First-principles data

HfW2CN2 (P3m1), 3 GPa by DFT (r2SCAN) => a-axis lattice constant 3.057 Å, cell length c 7.928 Å, D_calc 15.17 g/cm3, average nearest-neighbor distance 2.165 Å, smallest first-neighbour distance of hafnium 2.209 Å, d_max from Hf to its first coordination shell 2.232 Å
MnP-type PdSi (Pnma) by DFT (PBE) => a-axis lattice constant 5.617 Å, b lattice parameter 3.460 Å, cell length c 6.193 Å, D_calc 7.422 g/cm3, average nearest-neighbor distance 2.457 Å, smallest first-neighbour distance of silicon 2.457 Å [expt.: a = 5.599, b = 3.381, c = 6.133 Å (diffraction, on the paper's own axes), density 7.693 g/cm³ (MnP type, X-ray density)]
TaWSi4 (C2/m), +1.2% equibiaxial strain in (010) by DFT (PBE) => a-axis lattice constant 8.756 Å, b lattice parameter 3.226 Å, cell length c 6.594 Å, D_calc 9.178 g/cm3, average nearest-neighbor distance 2.658 Å, smallest first-neighbour distance of silicon 2.648 Å
Heusler Co2MnGa (Fm-3m) by DFT (PBE) => a-axis lattice constant 5.716 Å, D_calc 8.626 g/cm3, average nearest-neighbor distance 2.475 Å, smallest first-neighbour distance of gallium 2.475 Å, d_max from Ga to its first coordination shell 2.475 Å [expt.: a = 5.764 Å (X-ray diffraction)]
ordered InGa0.5Al0.5Se3 (P-6m2), 0.5 GPa by DFT (PBEsol) => a-axis lattice constant 4.160 Å, cell length c 16.09 Å, D_calc 5.511 g/cm3, average nearest-neighbor distance 2.559 Å, smallest first-neighbour distance of indium 2.785 Å, d_max from In to its first coordination shell 2.795 Å
ordered ScIn0.5Ga0.5O3 (R3), R3 ordering, 54% unlike pairs by DFT (PBE) => a-axis lattice constant 5.330 Å, cell length c 14.38 Å, D_calc 5.216 g/cm3, average nearest-neighbor distance 2.038 Å
BaSrZrSnO6 (F-43m) by DFT (r2SCAN) => a-axis lattice constant 8.270 Å, D_calc 6.235 g/cm3, average nearest-neighbor distance 2.231 Å
Sr2TiMnO6 (P4/mmm) by DFT-LDA (remark: not the ground state) => a-axis lattice constant 3.815 Å, cell length c 7.567 Å, D_calc 5.638 g/cm3, average nearest-neighbor distance 2.038 Å, smallest first-neighbour distance of titanium 1.908 Å, d_max from Ti to its first coordination shell 1.939 Å
Li2V3WO8 (C2/c) by PBE+U => a-axis lattice constant 10.62 Å, b lattice parameter 6.017 Å, cell length c 10.54 Å, conventional-cell β 109.5 °
CoNi4Si10 (C2/m), +3% [010] uniaxial strain by DFT (PBE) => a-axis lattice constant 12.68 Å, b lattice parameter 3.948 Å, cell length c 9.330 Å, D_calc 4.757 g/cm3, average nearest-neighbor distance 2.331 Å, smallest first-neighbour distance of silicon 2.312 Å
SnSi2CGe2 (P3m1) by DFT (PBE) => a-axis lattice constant 3.816 Å, cell length c 19.19 Å, D_calc 4.559 g/cm3, average nearest-neighbor distance 2.257 Å
Mo3Co3SnGeSi2 (Pm) by DFT (PBEsol) => a-axis lattice constant 5.892 Å, b lattice parameter 3.514 Å, cell length c 6.935 Å, D_calc 8.239 g/cm3, average nearest-neighbor distance 2.334 Å, conventional-cell β 91.37 °
Ti2PdPtGeSi (Pmm2) by DFT (PBE) => a-axis lattice constant 4.187 Å, b lattice parameter 4.196 Å, cell length c 5.934 Å, D_calc 7.932 g/cm3, average nearest-neighbor distance 2.555 Å
Pb2TiSnO6 (Pmm2) by DFT (PBE) => a-axis lattice constant 4.023 Å, b lattice parameter 7.982 Å, cell length c 4.311 Å, D_calc 8.120 g/cm3, average nearest-neighbor distance 2.061 Å
ordered Hf0.8Zr0.2N (I4/mmm), +1% equibiaxial strain in (001) by DFT (r2SCAN) => a-axis lattice constant 3.230 Å, cell length c 22.57 Å, D_calc 12.35 g/cm3, average nearest-neighbor distance 2.244 Å, smallest first-neighbour distance of hafnium 2.230 Å, d_max from Hf to its first coordination shell 2.284 Å
FeCoB (Ima2) by DFT (PBE) => a-axis lattice constant 4.212 Å, b lattice parameter 5.051 Å, cell length c 5.042 Å, D_calc 7.776 g/cm3, average nearest-neighbor distance 2.135 Å, smallest first-neighbour distance of iron 2.161 Å
1T-HfSe2, +3% equibiaxial strain in (0001) by PBE+D3(BJ) => a-axis lattice constant 3.827 Å, cell length c 5.989 Å, D_calc 7.354 g/cm3, average nearest-neighbor distance 2.692 Å, smallest first-neighbour distance of selenium 2.692 Å, d_max from Se to its first coordination shell 2.692 Å [expt.: unstrained HfSe2 (CdI2 type, P-3m1): a = 3.748 Å; unstrained HfSe2 (P-3m1): density 7.46 g/cm³]
Pb2CaI6 (P3m1), -0.75% equibiaxial strain in (0001) by PBE+D3(BJ) => a-axis lattice constant 4.474 Å, cell length c 21.11 Å, D_calc 5.516 g/cm3, average nearest-neighbor distance 3.194 Å, smallest first-neighbour distance of iodine 3.127 Å, d_max from I to its first coordination shell 3.228 Å
ThAl (Cmcm) by DFT (r2SCAN) => a-axis lattice constant 4.489 Å, b lattice parameter 11.46 Å, cell length c 4.183 Å, D_calc 7.999 g/cm3, average nearest-neighbor distance 2.911 Å [expt.: a = 4.42 Å (on the paper's own axes), density 8.111 g/cm³ (X-ray density)]
Al3PAsSb (P3m1) by DFT (r2SCAN) => a-axis lattice constant 4.079 Å, cell length c 10.04 Å, D_calc 3.542 g/cm3, average nearest-neighbor distance 2.454 Å, smallest first-neighbour distance of aluminum 2.370 Å, d_max from Al to its first coordination shell 2.658 Å
NaCl-type LaS, 1.5 GPa by DFT (PBEsol) => a-axis lattice constant 5.773 Å, D_calc 5.903 g/cm3, average nearest-neighbor distance 2.886 Å, smallest first-neighbour distance of lanthanum 2.886 Å, d_max from La to its first coordination shell 2.886 Å, dilatation ΔV/V -1.599 % [expt.: LaS (Fm-3m) at ambient pressure: density 5.61 g/cm³ (x-ray); LaS (cubic, Fm-3m) at ambient pressure: a = 5.854 Å]
Ti3MoN2 (C2) by DFT (PBE) => a-axis lattice constant 5.907 Å, b lattice parameter 8.633 Å, cell length c 4.163 Å, D_calc 5.896 g/cm3, average nearest-neighbor distance 2.028 Å
HfTa2NbC4 (P2/m) by DFT (r2SCAN) => a-axis lattice constant 5.519 Å, b lattice parameter 3.187 Å, cell length c 5.520 Å, D_calc 12.35 g/cm3, average nearest-neighbor distance 2.240 Å, conventional-cell β 109.3 °
Mo4SSe7 (Cm), +0.8% biaxial strain in the (100) plane by PBE+D3(BJ) => a-axis lattice constant 25.88 Å, b lattice parameter 3.288 Å, cell length c 5.692 Å, D_calc 6.810 g/cm3, average nearest-neighbor distance 2.500 Å, smallest first-neighbour distance of molybdenum 2.408 Å
hcp Re (P6_3/mmc) by DFT (PBE) => a-axis lattice constant 2.774 Å, cell length c 4.481 Å, D_calc 20.71 g/cm3, average nearest-neighbor distance 2.754 Å, smallest first-neighbour distance of rhenium 2.754 Å, d_max from Re to its first coordination shell 2.774 Å [expt.: a = 2.762, c = 4.457 Å (hcp), density 21.02 g/cm³ (hcp, 293 K)]
Si4CSn3 (Pm) by DFT (r2SCAN) => a-axis lattice constant 5.647 Å, b lattice parameter 3.870 Å, cell length c 8.040 Å, D_calc 4.541 g/cm3, average nearest-neighbor distance 2.240 Å, conventional-cell β 90.60 °
NaBiTe2 (P4/mmm) by DFT (r2SCAN) => a-axis lattice constant 4.513 Å, cell length c 6.250 Å, D_calc 6.356 g/cm3, average nearest-neighbor distance 3.125 Å, smallest separation between any bismuth atom and another atom 3.125 Å
Ba2LaNbO6 (C2/m), -3% equibiaxial strain in (001) by DFT (PBEsol) => a-axis lattice constant 10.14 Å, b lattice parameter 5.866 Å, cell length c 6.201 Å, D_calc 6.484 g/cm3, average nearest-neighbor distance 2.164 Å, smallest first-neighbour distance of oxygen 1.983 Å
In3GaSe3S (P3m1), -0.5% biaxial strain in the (0001) plane by PBE+D3(BJ) => a-axis lattice constant 3.909 Å, cell length c 16.48 Å, D_calc 5.202 g/cm3, average nearest-neighbor distance 2.582 Å, smallest first-neighbour distance of indium 2.545 Å, d_max from In to its first coordination shell 2.796 Å
ordered Ge1.5Si1.5N4 (P-6), -1.5% equibiaxial strain in (0001) by DFT (PBEsol) => a-axis lattice constant 7.745 Å, cell length c 3.028 Å, D_calc 4.372 g/cm3, average nearest-neighbor distance 1.760 Å, smallest first-neighbour distance of germanium 1.824 Å, d_max from Ge to its first coordination shell 1.851 Å
CrB-type HfAl (Cmcm) by DFT (r2SCAN) => a-axis lattice constant 3.237 Å, b lattice parameter 10.82 Å, cell length c 4.272 Å, D_calc 9.120 g/cm3, average nearest-neighbor distance 2.741 Å, smallest first-neighbour distance of hafnium 2.862 Å [expt.: a = 3.253, b = 10.831, c = 4.282 Å (quoted from Edshammar, on the paper's own axes), density 9.042 g/cm³ (X-ray)]
ZrSi2O6 (C222), 1.5 GPa by DFT (r2SCAN) => a-axis lattice constant 5.142 Å, b lattice parameter 9.842 Å, cell length c 5.973 Å, D_calc 2.674 g/cm3, average nearest-neighbor distance 1.647 Å, smallest first-neighbour distance of oxygen 1.607 Å